Simulation summary

compound	space group	system	functional	cell volume per atom [Å3/atom]	observed
body-centered tetragonal tin	I4/mmm, #139	+1.2% isotropic strain within the (110) plane	DFT-LDA	26.0	unstrained Sn (I4/mmm): volume 29.51 Å³/atom (diffraction)